Q: What does GGA-PBE give for MoIr3 (111) (space group Pm-3m, cubic) (slab thickness = 8.9 Å)?
A: The density of states within about 0.2 eV of the Fermi level is 0.704 states/eV per atom.

Task: estimate the GGA-PBEsol result for TiNbMo2 (010) (space group Imm2, orthorhombic) (slab thickness = 4.4 Å).
Answer: density of states within about 0.2 eV of the Fermi level 1.289 states/eV per atom

Q: What does GGA-PBEsol give for Cd2SeTe (11-20) (space group P3m1, trigonal) (slab thickness = 8.9 Å)?
A: The surface energy is 0.23 J/m².

Q: What does LDA give for Al4PAs2Sb (010) (space group Cm, monoclinic) (slab thickness = 8.1 Å)?
A: The electron affinity is 4.51 eV.

Q: What does optB88-vdW give for a neutral Zr-on-Pt antisite in ZrPtSe3Te (space group P3m1) (24-atom cell)?
A: The density of states within about 0.4 eV of the Fermi level is 0.253 states/eV per atom.

Q: What does GGA-PBE give for Sn2GeSiO8 (space group P2/m, monoclinic)?
A: The density is 6.047 g/cm³, the mean distance to the nearest neighbour is 1.901 Å, the lattice constant a is 4.591 Å, the lattice constant b is 3.030 Å, the lattice constant c is 9.201 Å and the β of the conventional cell is 91.34 °.

Q: What does LDA give for ZrTi2N3 (001) (space group Immm, orthorhombic) (slab thickness = 9.3 Å)?
A: The calculated band gap is 0.00 eV.

Task: estimate the PET-OMat-S (machine-learned potential) result for Pb2Sn2S2TeSe (space group Pm, monoclinic).
Answer: volume 29.1 Å³ per atom

Task: estimate the GGA-PBEsol result for a (100) film of Ni2GeSi (about 9 Å thick, with Pd for the outermost Ge).
Answer: density of states within about 0.2 eV of the Fermi level 0.491 states/eV per atom

Task: estimate the GGA-PBEsol result for a neutral Si antisite on the Sn site (SiSn) in SnSi3Ge4 (space group Amm2, orthorhombic) ((001) biaxial strain ε = -2%, 32-atom cell, relative to the pure elements) (remark: doubtful: it includes the strain energy of another functional's geometry).
Answer: defect formation energy -0.29 eV

Task: estimate the WC result for Ta3Nb2C5 (space group C2/m, monoclinic) (remark: doubtful: it includes the strain energy of another functional's geometry).
Answer: energy of formation -0.71 eV per atom

Q: What does GGA-PBE give for Pt2Si3 (space group P6_3/mmc, hexagonal)?
A: The volume is 16.2 Å³ per atom.

Task: estimate the r²SCAN result for a Ru-on-Ta substitution (RuTa) (site 1 of 2) in TaNbC2 (space group P-6m2, hexagonal) (1 out of 9).
Answer: substitution energy 2.43 eV

Task: estimate the GGA-PBE result for the (010) surface of CoFe (space group Cmmm) (12.1 Å film).
Answer: net moment 2.24 μB per atom

Q: What does GGA-PBEsol give for Heusler LiAg2Sn (110) (space group Fm-3m, cubic) (slab thickness = 9.3 Å)?
A: The density of states within about 0.2 eV of the Fermi level is 0.286 states/eV per atom.

Task: estimate the MACE-MPA-0 (machine-learned potential) result for a neutral Si vacancy (next to 1 Co and 3 Ni) in CoNi3Si8 (space group Pmmm) (24-atom cell, from the pure elements).
Answer: defect formation energy 1.06 eV

Q: What does r²SCAN give for tetragonal strontium carbide (110) (slab thickness = 5.8 Å)?
A: The mean distance to the nearest neighbour is 1.764 Å, the distance between the film's outermost nuclei is 2.928 Å and the shortest distance between two atoms is 1.257 Å.

Q: What does GGA-PBE give for TaNbO5 (100) (space group Pmn2_1, orthorhombic) (slab thickness = 3.9 Å)?
A: The mean distance to the nearest neighbour is 1.857 Å, the distance between the film's outermost nuclei is 2.244 Å and the shortest distance between two atoms is 1.828 Å.

Task: estimate the GGA-PBEsol result for a (001) film of silver (approx. thickness 10 Å, Ti instead of the outermost Ag).
Answer: work function 4.32 eV

Task: estimate the LDA result for Mg2AgLa (space group Fm-3m, cubic).
Answer: density of states within about 0.4 eV of the Fermi level 0.514 states/eV per atom

Q: What does GGA-PBEsol give for SnGe2S3 (11-20) (space group P3m1, trigonal) (slab thickness = 5.8 Å)?
A: The mean distance to the nearest neighbour is 2.405 Å, the distance between the film's outermost nuclei is 3.934 Å and the shortest distance between two atoms is 2.213 Å.

Task: estimate the MACE-MPA-0 (machine-learned potential) result for FeCu (space group P4/mmm, tetragonal).
Answer: elastic constant C44 97.54 GPa, Poisson's ratio (Hill average) 0.339, longitudinal speed of sound in a polycrystal 5.162 km/s, transverse speed of sound in a polycrystal 2.550 km/s and elastic Debye temperature 372.6 K

When Fe3Pt (Pm-3m) is measured, the volume is 12.97 Å³/atom (diffraction).
Q: What does MEAM (force field) give for L12 Fe3Pt (space group Pm-3m)?
A: The volume is 12.6 Å³ per atom.

Task: estimate the LDA result for a neutral Al antisite on the Ga site (AlGa) (site 4 of 4) in In3Ga4AlAs8 (space group Pm, monoclinic) (32-atom supercell, elemental reference states) (remark: doubtful: it includes the strain energy of another functional's geometry).
Answer: defect formation energy -0.34 eV

Task: estimate the GGA-PBE result for the (11-20) surface of hexagonal MnNiGe (space group P63/mmc) (6.1 Å film).
Answer: density of states within about 0.2 eV of the Fermi level 0.840 states/eV per atom, spin polarisation near the Fermi level -17.01 % and largest spin moment on one atom 3.199 μB

Q: What does HSE06@PBE give for SrSnS3 (space group Pnma, orthorhombic)?
A: The calculated band gap is 1.46 eV.

Q: What does SevenNet-0 (machine-learned potential) give for Ga2AlInO6 (space group R3, rhombohedral)?
A: The volume is 10.4 Å³ per atom.

Q: What does rVV10 give for WMoPt2 (space group Pmm2, orthorhombic) (remark: doubtful: it includes the strain energy of another functional's geometry)?
A: The energy of formation is -0.19 eV per atom.

Task: estimate the RPBE result for WMoSi4 (space group C2/m, monoclinic).
Answer: volume 13.8 Å³ per atom

Q: What does GGA-PBE give for the (010) surface of ZrTa2C3 (space group Pmmn) (6.8 Å film)?
A: The density of states within about 0.2 eV of the Fermi level is 0.258 states/eV per atom.

Measurements on bulk LiNbO3 (R3c) find a smallest direct gap of 3.8 eV (single crystal, optical absorption).
Q: What does HSE06@PBE give for ferroelectric lithium niobate (11-20) (slab thickness = 5.2 Å)?
A: The calculated smallest direct gap is 5.304 eV.

Task: estimate the PET-MAD-S 1.6 (machine-learned potential) result for the (10-10) surface of PbSnS2 (space group R-3m) (4.8 Å film).
Answer: surface energy 0.22 J/m²